DFT results

## ScNbC2 (P6_3/mmc), (11-20) facet, 4.8 Å film
GGA-PBEsol results
γ_surf: 3.0 J/m^2

## GaS (gallium monosulfide) (C2/m)
PBEsol+D3 results
calculated band gap Eg: 1.5 eV
lab value: GaS (layered hexagonal, P63/mmc): band gap = 2.52 eV (photoconductivity spectroscopy)

## PrRh2Si2 (I4/mmm), (100) facet, 6.1 Å film
PBEsol+U results
calculated band gap Eg: 0.0 eV
lab value: bulk PrRh2Si2 (ThCr2Si2-type body-centred tetragonal, I4/mmm): band gap = 0 eV (metallic, no gap)

## Ni2B (dinickel boride) (Fm-3m), neutral boron monovacancy (V(B)), 24-atom cell, B-rich
r²SCAN results
formation enthalpy: 2.5 eV

## Rh4Cu (R-3m)
r²SCAN results
volume per atom: 13 Å^3/atom

## ScVB4 (P6/mmm), (11-20) facet, 7.6 Å film
r²SCAN results
vacuum work function: 4.6 eV

## TlSe-type InGaTe2 (I4/mcm)
PET-OMat-S (machine-learned potential) results
volume per atom: 31 Å^3/atom

## FePt4 (I4/m)
HSE results
net magnetic moment μ: 1.0 Bohr magnetons per atom